Calculations on monoclinic hafnium zirconium boride HfZrB (P2/m) ((1,1) superlattice) with MACE-MPA-0 (machine-learned potential) yield a bulk modulus of 133 GPa. Calculations on orthorhombic Ba4SeSTe2 (Pmm2) with PBEsol yield a cell volume per atom of 38 A^3/atom. With MS-B86bl, we obtain for tetragonal RuNb5SiGe (P-4m2) ((2,2) superlattice) (remark: doubtful: it includes the strain energy of another functional's geometry) a formation energy of -0.5 eV atom⁻¹. Calculations on tetragonal copper nickel oxide CuNiO2 (P-4m2) ((2,2) superlattice) with PBEsol+DMFT yield a maximum dynamically screened moment of a d shell in the paramagnetic state of 1.808 μ_B and an instantaneous d-shell moment (maximum over sites) of 1.862 μ_B. When Ta2Si (I4/mcm) is measured, the formation enthalpy is -127 kJ/mol (298 K). Calculations on Ta2Si (I4/mcm) with r²SCAN+SOC yield a formation energy of -0.6 eV atom⁻¹. With r2SCAN, we obtain for hexagonal sodium nickel copper arsenide Na2NiCuAs2 (P-6m2) an a-axis lattice constant of 3.945 angstrom, a c-axis length of 8.859 angstrom, a ρ_calc of 4.423 g/cm^3, an average nearest-neighbor distance ⟨dNN⟩ of 2.574 angstrom and a mean Na–neighbor distance (12 nearest neighbors) of 3.177 angstrom. With HSE12, we obtain for monoclinic calcium zinc cadmium phosphide Ca2ZnCdP2 (P2/m) ((2,2) superlattice) a median energy of optical transitions of 4.180 eV. With AM05, we obtain for rhombohedral silver indium diselenide (AgInSe2) (R3m) a density of states within about 0.4 eV of the Fermi energy of 0.188 states/eV per atom. With rev-vdW-DF2, we obtain for a two-dimensional structure of Sb2S2Te (parallel bilayer, S-on-S stacking) an ionization energy of 6.0 eV. With r2SCAN, we obtain for orthorhombic V-Ir-Rh compound V2IrRh (Cmmm) ((1,1) superlattice) a formation energy of -0.5 eV atom⁻¹. With PBEsol, we obtain for cubic V-Cr compound VCr2 (Fd-3m) a density of states within about 0.4 eV of the Fermi energy of 1.245 states/eV per atom. With r²SCAN+D3(BJ), we obtain for monoclinic zirconium niobium molybdenum sulfide ZrNb2MoS8 (Cm) a density of states within about 0.4 eV of the Fermi energy of 0.514 states/eV per atom. With MACE-MPA-0 (machine-learned potential), we obtain for NpAlGa (P6/mmm) (1 + 1 superlattice) a cell volume per atom of 19 A^3/atom. With AM05, we obtain for Y2Co3RuSi4 (P-4m2) a density of states within about 0.4 eV of the Fermi energy of 0.602 states/eV per atom and a spin polarisation in the vicinity of the Fermi level of 3.17 %. Calculations on MgAlY6C2 (P4/mmm) (2 + 2 superlattice) with r2SCAN yield a ρ_calc of 4.190 g/cm^3, an average nearest-neighbor distance ⟨dNN⟩ of 2.661 angstrom, an a-axis lattice constant of 4.924 angstrom, a c-axis length of 19.90 angstrom, a mean Mg–neighbor distance (12 nearest neighbors) of 3.529 angstrom and a mean Al–neighbor distance (12 nearest neighbors) of 3.460 angstrom. Calculations on tetragonal Hf-Ti-Fe-Ir compound Hf2Ti2Fe3Ir (P4mm) ((2,2) superlattice) with PET-OMat-S (machine-learned potential) yield a bulk modulus of 174 GPa. Experiment gives Mo2B (I4/mcm) a volume of 12.15 Å³/atom (diffraction). With r²SCAN+rVV10, we obtain for CuAl2-type dimolybdenum boride a cell volume per atom of 12 A^3/atom. With MS-PBEl, we obtain for cubic Y-Ag-Mg compound Y2AgMg (Fm-3m) (remark: doubtful: it includes the strain energy of another functional's geometry) a formation energy of -0.2 eV atom⁻¹. Calculations on monoclinic Ag2Tl2SeS (P2_1/m) ((2,2) superlattice) with HSE06 yield a computed electronic band gap of 1.2 eV. In the lab, MgGa2Se4 (defect chalcopyrite-like, tetragonal, I-4) shows a band gap of 2.96 eV (powder, 300 K, UV-Vis-NIR diffuse reflectance). Calculations on MgGa2Se4 (P-42m) with WC yield a computed electronic band gap of 1.1 eV. Calculations on monoclinic MnCrAsP (Pm) ((1,1) superlattice) with r2SCAN yield a net spin moment of 0.8 μB/atom. With r2SCAN, we obtain for MnNi5 (Amm2) a cell volume per atom of 11 A^3/atom. With r2SCAN, we obtain for InBAl4P2Sb4 (Pmm2) (1 + 1 superlattice) a ρ_calc of 4.290 g/cm^3, an average nearest-neighbor distance ⟨dNN⟩ of 2.410 angstrom, an a-axis lattice constant of 4.138 angstrom, a b-axis lattice constant of 12.52 angstrom, a c-axis length of 5.845 angstrom and a mean In–neighbor distance (4 nearest neighbors) of 2.656 angstrom. With BEEF-vdW, we obtain for trigonal zirconium vanadium telluride ZrVTe4 (P-3m1) ((1,1) superlattice) a density of states within about 0.4 eV of the Fermi energy of 0.647 states/eV per atom, a spin polarisation in the vicinity of the Fermi level of 53.42 % and a maximum local spin moment of 1.528 μ_B.